DFT results

cubic SnSeS in #216 was studied in r²SCAN+rVV10, where its ρ equals 5.11 g/cm3, its E_hull (compound itself excluded from the hull) equals 7 meV/atom and its E_coh equals 3.56 eV per atom.
Within HSE06, rhombohedral Mg6AsPN2 in #155 is found to have a calculated minimum direct band gap of 2.34 eV and a calculated electronic band gap E_g with SOC included of 2.32 eV.
tetragonal AgZn2InS4 in #121 was studied in HSE06, where its magnetic moment equals 0.0 μB/atom.
Pr3SmPd2Sn2O14 in Pmm2 was studied in r2SCAN, where its ρ equals 7.11 g/cm3 and its E_hull (compound itself excluded from the hull) equals 8 meV/atom.
Sb4Te3Se6 in P-3m1 was studied in r²SCAN+rVV10, where its ρ equals 5.54 g/cm3, its E_hull (compound itself excluded from the hull) equals 59 meV/atom and its E_coh equals 2.85 eV per atom.
V2O5 in P4/nmm was studied in HSE06, where its magnetic moment equals 0.0 μB/atom.
Within the study of adsorption in HSE06+D4 (starting from r²SCAN's structures), a monoclinic GaAlO3(10-1) slab in #13 (slab: large) is found to have an adsorption energy E_ads of OH calculated using HSE06 with the D4 dispersion correction of 1.39 eV.
Within r2SCAN, orthorhombic Ta3WNi2 in #42 is found to have a shear elastic modulus of 124 GPa and a Young's modulus (Y) of 320 GPa.
Within r2SCAN, tetragonal MnAl2Ge in #129 is found to have an E_f of 0.0 eV per atom.
orthorhombic KNi2AlO6 in #63 was studied in r²SCAN+U, where its mean atomic volume equals 13 Å^3/atom.
Within r²SCAN+rVV10, tetragonal K2MgSnSe4 in #121 is found to have a ρ of 4.05 g/cm3, an E_hull (compound itself excluded from the hull) of -22 meV/atom and an E_coh of 3.42 eV per atom.
The (001) surface of SrCa3Ti4O12 in Pm was studied in r2SCAN, where its surface energy per unit area equals 1.1 J m⁻².
tetragonal Zn3Ga2GeSe4S4 in #81 was studied in r²SCAN+rVV10, where its mean atomic volume equals 22 Å^3/atom.
Within r2SCAN, a rhombohedral Ga31SbAs8P24(01-12) slab in #160 is found to have a surface energy per unit area of 0.7 J m⁻².
Within HSE06, Ca3Al2Hf2SiO12 in I41/acd is found to have an E_f of -3.3 eV per atom.
tetragonal RbTlCa2Re2O10 in #129 was studied in r2SCAN, where its percentage of total facet area from the dominant form in the equilibrium morphology equals 68 %, its flatness of the Wulff polyhedron equals 5.18, its Wulff shape elongation equals 1 and its 5 nm particle formation energy equals -2.176 eV per atom.
monoclinic W2O5 in #15 was studied in HSE06, where its calculated E_gap equals 0.0 eV.
trigonal CuAl5TeS7 in #164 was studied in r²SCAN+rVV10, where its E_f equals -1.1 eV per atom.
Within r2SCAN, tetragonal Ir8Zn4GaSi3 in #139 is found to have a magnetic moment of 0.0 μB/atom.
monoclinic Sn2(BF4)F3 in #11 (non-spin-polarized) was studied in r²SCAN+rVV10, where its E_f equals -2.7 eV per atom.
orthorhombic WIr3 in #59 was studied in r2SCAN, where its E_f equals -0.3 eV per atom.
Within r2SCAN, trigonal Hf4Zr15N20 in #164 is found to have an E_f of -1.8 eV per atom.
Within r²SCANh, triclinic Be15Sn2Ge15N32 in #1 is found to have a magnetic moment of 0.0 μB/atom.
monoclinic SrGaAlSiO6 in #14 was studied in r2SCAN, where its calculated E_gap equals 4.9 eV.
a tetragonal Cu2RuSiSe4(101) slab in #121 was studied in r2SCAN (remark: perhaps lowered by a distortion), where its surface energy per unit area equals 0.3 J m⁻².
Pr2PtS5 in Pbam was studied in r2SCAN, where its mean atomic volume equals 21 Å^3/atom.
The (301) surface of NiP3 in Im-3 (no spin) was studied in r2SCAN, where its WF equals 5.1 eV.
Within r²SCAN+rVV10, Bi2O3 in Fd-3m is found to have a B_0 of 41 GPa. Experimentally, Bi2O3 (alpha, monoclinic, P21/c) has a bulk modulus of 85.4 GPa (powder, 300 K, high-pressure synchrotron XRD).
orthorhombic Ba2(PO4)Br in #57 was studied in HSE06, where its calculated minimum direct band gap equals 5.92 eV.
sodalite-type Ca4Al6O13 was studied in HSE06, where its calculated E_gap equals 5.6 eV.
orthorhombic MnAl in #62 was studied in r2SCAN, where its root mean square Fermi velocity equals 5.27 10⁵ m/s, its ħω_p,a equals 3.87 eV, its plasma frequency for light polarized along b equals 5.72 eV and its ω_p,c equals 4.31 eV.
Within r2SCAN, rhombohedral Ba6Mg20In3 in #166 is found to have a ρ of 3.20 g/cm3, an E_hull (compound itself excluded from the hull) of 13 meV/atom, an E_coh of 2.02 eV per atom and a D(E_F) of 0.50 per eV per atom.